First-principles data

Calculations on a 2D sheet of VPBr (+2% biaxial strain in its plane) with GGA-PBE (remark: doubtful) yield a spin polarisation in the vicinity of the Fermi level of -12.88 %. Calculations on hexagonal Gd₂Au₂GaAs [P6̄m2] with GGA-PBEsol (remark: doubtful) yield a spin polarisation in the vicinity of the Fermi level of 16.43 %. Calculations on tetragonal SrCaMn₂Bi₄ [P4mm] (-1.2% uniaxial strain along [100]) with GGA-PBE (remark: not the ground state) yield a spin polarisation in the vicinity of the Fermi level of -27.80 %, a highest spin moment of any atom of 3.780 Bohr magnetons, a strain-induced change in total energy of 0.780 meV/atom and a tension-positive uniaxial stress of -0.654 GPa. With LDA, we obtain for hexagonal dimanganese phosphide (Mn₂P) [P6̄2m] (spins ferromagnetic) a spin polarisation in the vicinity of the Fermi level of 26.41 % and a highest spin moment of any atom of 2.350 Bohr magnetons. As measured, Mn2P (hexagonal, P-62m) has an ordered moment of 0.02 μB (for Mn, 4.2 K, Mn I site). Calculations on hexagonal VNbS₄ [P6̄m2] with rVV10 (remark: doubtful) yield a spin polarisation in the vicinity of the Fermi level of -25.40 %. With r²SCAN, we obtain for Pb2BiVO6 [P4/mmm] (at 3 GPa) (remark: not the ground state) a spin polarisation in the vicinity of the Fermi level of 40.25 % and a highest spin moment of any atom of 0.795 Bohr magnetons. Calculations on a 2D sheet of VHfS₂Se₂ (+1.5% biaxial strain in its plane) with GGA-PBE yield a spin polarisation in the vicinity of the Fermi level of 87.27 %. Calculations on a 2D sheet of vanadium(IV) selenide (VSe₂) (+2.4% biaxial strain in its plane) with GGA-PBEsol (remark: not the ground state) yield a spin polarisation in the vicinity of the Fermi level of -9.62 %, a highest spin moment of any atom of 0.522 Bohr magnetons, a strain-induced change in total energy of 9.954 meV/atom and a mean in-plane 2D stress (positive = tensile) of 1.951 N/m. Calculations on tetragonal Ba₂RuVO₆ [P4/mmm] with vdW-DF-cx (remark: doubtful) yield a spin polarisation in the vicinity of the Fermi level of 3.48 %. Calculations on fcc cobalt metal with LDA (remark: doubtful) yield a spin polarisation in the vicinity of the Fermi level of -49.83 %. Calculations on Ni2In-type Mn₂Sn (+1% uniaxial strain along [1-100]) with GGA-PBE (remark: doubtful) yield a spin polarisation in the vicinity of the Fermi level of -5.84 %. Calculations on trigonal Mn₃Co₆Ga₂Sn [P3̄m1] (-2.4% uniaxial strain along [0001]) with GGA-PBEsol (remark: doubtful: the average over energy may be far from the value at the Fermi level itself, and can even change the other way) yield a spin polarisation in the vicinity of the Fermi level of 57.81 %. Calculations on Co4B3 [C2/c] with rev-vdW-DF2 yield a spin polarisation in the vicinity of the Fermi level of -13.68 % and a highest spin moment of any atom of 0.184 Bohr magnetons. Calculations on C15 TiCo2 [Fd-3m] with GGA-PBE (remark: doubtful) yield a spin polarisation in the vicinity of the Fermi level of -35.94 %. With SCAN, we obtain for trigonal Fe₂SeTe [P3̄m1] a spin polarisation in the vicinity of the Fermi level of -40.99 % and a highest spin moment of any atom of 3.182 Bohr magnetons. Calculations on hexagonal MnCoP [P6̄2m] with GGA-PBEsol (remark: doubtful) yield a spin polarisation in the vicinity of the Fermi level of -20.90 %. With GGA-PBEsol, we obtain for cubic Ba₂PrSbO₆ [Fm3̄m] (+2.4% biaxial strain in the (110) plane) a spin polarisation in the vicinity of the Fermi level of 100 %, a highest spin moment of any atom of 1.807 Bohr magnetons, a strain-induced change in total energy of 11.33 meV/atom and a direction-averaged in-plane stress σip (positive for tension) of 4.785 GPa. Calculations on a 2D sheet of manganese monotelluride (MnTe) with LDA yield a spin polarisation in the vicinity of the Fermi level of 52.52 % and a highest spin moment of any atom of 1.504 Bohr magnetons. With GGA-PBE, we obtain for tetragonal Mn₂Co₃Ni₃ [P4̄m2] (remark: doubtful) a spin polarisation in the vicinity of the Fermi level of 12.93 %. With SCAN, we obtain for double perovskite Ba₂CoMoO₆ (+2% biaxial strain in the (001) plane) a spin polarisation in the vicinity of the Fermi level of -100 % and a highest spin moment of any atom of 2.712 Bohr magnetons. As measured, unstrained Ba2CoMoO6 (Fm-3m) has an ordered moment of 2 μB (for Co, 4 K, neutron diffraction). Calculations on hexagonal Ti₂Cr₂AlN₃ [P6₃mc] (-4.5% biaxial strain in the (0001) plane, other dimensions held) with GGA-PBE (remark: doubtful: a reported test of magnetic order or of stability may not show what is said of it) yield a spin polarisation in the vicinity of the Fermi level of 25.95 % and a highest spin moment of any atom of 2.177 Bohr magnetons. Calculations on hexagonal CeIr₃B₂ [P6/mmm] (on the lattice of LuIr3B2) with GGA-PBE yield a spin polarisation in the vicinity of the Fermi level of 40.45 % and a highest spin moment of any atom of 0.446 Bohr magnetons. With TPSS, we obtain for cubic erbium monoantimonide (ErSb) [Fm3̄m] (on the lattice of ErAs) a spin polarisation in the vicinity of the Fermi level of -93.24 % and a highest spin moment of any atom of 2.658 Bohr magnetons. In experiments on unstrained ErSb (NaCl type), the ordered moment is 7 μB (for Er, low temperature, neutron diffraction). With GGA-PBE, we obtain for PdCo2RuGe2 [P-6m2] (at 5 GPa) a spin polarisation in the vicinity of the Fermi level of -45.04 % and a highest spin moment of any atom of 0.993 Bohr magnetons. With GGA-PBE, we obtain for tetragonal Sr₃Ru₂SnO₉ [P4/mmm] (+2% biaxial strain in the (110) plane, other dimensions held) a spin polarisation in the vicinity of the Fermi level of -19.37 %, a highest spin moment of any atom of 1.482 Bohr magnetons and a direction-averaged in-plane stress σip (positive for tension) of 6.477 GPa. With GGA-PBE, we obtain for C14 HfFe2 [P63/mmc] (+0.75% uniaxial strain along [0001]) a spin polarisation in the vicinity of the Fermi level of -7.66 %, a highest spin moment of any atom of 1.820 Bohr magnetons, a strain-induced change in total energy of 0.551 meV/atom and a tension-positive uniaxial stress of 1.718 GPa. Calculations on tetragonal Ba₂CeMoS₆ [P4/mmm] with GGA-PBEsol yield a spin polarisation in the vicinity of the Fermi level of 31.97 % and a highest spin moment of any atom of 0.940 Bohr magnetons. With GGA-PBEsol, we obtain for tetragonal BaSrRu₂O₆ [P4/mmm] (-1.5% biaxial strain in the (100) plane) a spin polarisation in the vicinity of the Fermi level of 8.32 %, a strain-induced change in total energy of 6.620 meV/atom and a direction-averaged in-plane stress σip (positive for tension) of -4.589 GPa. Calculations on tetragonal Mg₁₄CuFeO₁₆ [P4/mmm] with LDA (remark: doubtful) yield a spin polarisation in the vicinity of the Fermi level of -40.51 %. With GGA-PBE, we obtain for hexagonal IrRh₂Co₉ [P6̄2m] (+2.25% biaxial strain in the (0001) plane, other dimensions held) a spin polarisation in the vicinity of the Fermi level of -39.68 %, a highest spin moment of any atom of 1.809 Bohr magnetons, a strain-induced change in total energy of 18.37 meV/atom and a direction-averaged in-plane stress σip (positive for tension) of 10.71 GPa. With GGA-PBE, we obtain for tetragonal Ba₃RuTi₂O₉ [P4/mmm] a spin polarisation in the vicinity of the Fermi level of 4.90 %. With GGA-PBEsol, we obtain for orthorhombic MnCoPtNi [Imma] (remark: doubtful) a spin polarisation in the vicinity of the Fermi level of -7.35 %.